Calculated properties

NbRuIrCo (Pmmm) (+1.6% biaxial strain in the (001) plane) was studied in rMS-RPBEl, where its density of states within about 0.2 eV of the Fermi level equals 0.762 states/eV per atom, its mean Fermi velocity equals 4.199 10⁵ m/s, its energy relative to the unstrained cell equals 9.990 meV/atom and its mean in-plane stress, positive in tension equals 7.263 GPa.
HfRuIrAl (F-43m) was studied in HSE06, where its density equals 13.66 g/cm³, its mean distance to the nearest neighbour equals 2.700 Å, its lattice constant a equals 6.237 Å and its mean distance from the Hf site to its 8 nearest neighbours equals 2.700 Å.
Within AK13, Cs2AlGaF8 (I4/mmm) is found to have a mean electronic relative permittivity of 2.061, a long-wavelength refractive index (mean over directions) of 1.435 and a birefringence (extraordinary less ordinary index) of -0.016.
magnesium sulfide (P3m1, trigonal) was studied in PBEsol, where its volume equals 22.6 Å³/atom. In experiments on MgS (Fm-3m), the volume is 17.61 Å³/atom (diffraction).
MgGa2SiN4 (I-42m) was studied in AFQMC, where its cohesive energy equals 4.944 eV/atom.
TaNO (I41md) was studied in r²SCAN, where its volume equals 13.1 Å³/atom. In the lab, TaNO (P21/c) shows a volume of 10.76 Å³/atom (diffraction).
GeSi6C (R3m) (at 10 GPa) was studied in r²SCAN (remark: without LO-TO splitting), where its highest zone-center phonon equals 795 cm-1.
Al₄PN₃ (Pm3̄m, cubic) was studied in TM, where its formation energy equals -0.55 eV/atom.
Within HSE06+D3, PSF3 (Pmn21) (at 1.5 GPa) is found to have a lattice constant a of 6.419 Å, a lattice constant b of 5.757 Å, a lattice constant c of 4.638 Å, a density of 2.326 g/cm³, a mean distance to the nearest neighbour of 1.600 Å and a shortest distance from P to its first shell of neighbours of 1.536 Å.
LuCuSi (P6₃/mmc, hexagonal) was studied in PBEsol (remark: without LO-TO splitting), where its highest zone-center phonon equals 354 cm-1.
iron palladium (I4₁/amd, tetragonal) ((001) in-plane biaxial strain of -0.5%) was studied in PBEsol (remark: without LO-TO splitting), where its highest zone-center phonon equals 231 cm-1.
Within PET-OMAD-S+D3(BJ) (machine-learned potential), GaAl₅Sb₆ (P4̄m2, tetragonal) is found to have a volume of 28.1 Å³/atom.
Within r²SCAN, ZrTiN (Cmmm) is found to have a mean distance from Ti to its 3 nearest neighbours of 2.110 Å.
inverse perovskite Sr₃PbO ((110) in-plane biaxial strain of -1%) was studied in r²SCAN (remark: without LO-TO splitting), where its highest zone-center phonon equals 259 cm-1.
Within r2SCANh+SOC, Ba4N2HBr (R-3m) (-0.75% biaxial strain in the (0001) plane) is found to have a computed smallest direct gap of 1.988 eV.
LaCdSi (P6₃/mmc, hexagonal) was studied in HSE06, where its density of states within about 0.2 eV of the Fermi level equals 0.588 states/eV per atom, its shear modulus (Hill average) equals 47.53 GPa, its Young's modulus (Hill average) equals 116.5 GPa, its elastic constant C11 equals 155.0 GPa, its elastic constant C12 equals 50.00 GPa and its elastic constant C13 equals 41.79 GPa.
Mn₃PtC (P4̄m2, tetragonal) (cell parameters taken from Mn₃PtN) was studied in SevenNet-0 (machine-learned potential) (remark: doubtful), where its highest zone-centre vibration of the computed cell equals 550.8 cm⁻¹.
La₆Sb₃Se₂S (C2/m, monoclinic) (+3% strain applied along the [010] axis) was studied in r²SCAN, where its volume equals 32.4 Å³/atom.
Within SCAN, ScInTe₂ (R3̄m, rhombohedral) is found to have a density of states within about 0.2 eV of the Fermi level of 0.209 states/eV per atom and a mean Fermi velocity of 2.413 10⁵ m/s.
Within rev-vdW-DF2, GaAl₂As₂P (Cm, monoclinic) is found to have a computed smallest direct gap of 1.592 eV.
aluminum sulfide (Pbcn, orthorhombic) was studied in r²SCAN, where its computed smallest direct gap equals 3.355 eV. When Al2S3 (P61) is measured, the band gap is 4.1 eV.
Within vdW-DF2, Mg₄ZnSe₅ (R3m, rhombohedral) is found to have a computed band gap of 1.55 eV.
TaNb₅Fe₂ (I4/mmm, tetragonal) was studied in LDA, where its magnetic moment equals 0.09 μB/atom.
CuAgHgSnSe₂Te₂ (C2, monoclinic) ((010) in-plane biaxial strain of +0.8%) was studied in r²SCAN, where its computed band gap equals 0.00 eV.
Ga₄AlP₃Sb₂ (R3m, rhombohedral) (cell parameters taken from Ga₄AlAs₃Sb₂) was studied in r2SCAN+SOC, where its computed band gap equals 0.00 eV.
HgTlF₆ (P1̄, triclinic) was studied in r2SCAN+D3(BJ), where its lattice constant a equals 4.888 Å, its lattice constant b equals 5.339 Å, its lattice constant c equals 5.918 Å, its density equals 7.000 g/cm³ and its mean distance to the nearest neighbour equals 2.064 Å.
Within PBEsol, scheelite-type CaMoO4 (I41/a) (+2% biaxial strain in the (001) plane, other dimensions held) is found to have a static dielectric constant of 12.9. In experiments on unstrained CaMoO4 (I41/a), the static permittivity is 10.8 (ceramic, microwave frequency).
Ti₂NbGa (Fm3̄m, cubic) was studied in PBEsol+DMFT, where its largest lasting moment of a d shell in the paramagnet equals 0.132 μB, its largest instantaneous moment of a d shell equals 1.681 μB and its mass enhancement of the quasiparticles equals 1.154.
Within PBEsol, V₂B₃ (Cmcm, orthorhombic) (+1% strain applied along the [100] axis) (remark: without LO-TO splitting) is found to have a highest zone-center phonon of 947 cm-1.
hcp cadmium (pressurized to 6 GPa) was studied in optB86b-vdW (remark: doubtful: the k-mesh, or the interpolation on it, may be too coarse), where its volume equals 19.7 Å³/atom. Experimentally, Cd (P63/mmc) at ambient pressure has a volume of 21.59 Å³/atom (diffraction).
Within r²SCAN, MgCd₃S₂Te₂ (P3m1, trigonal) (remark: without LO-TO splitting) is found to have a highest zone-center phonon of 362 cm-1.
TiAs2S6 (R3) (+1.5% biaxial strain in the (0001) plane, other dimensions held) was studied in r2SCAN+D3(BJ) (remark: without LO-TO splitting), where its highest zone-center phonon equals 403 cm-1.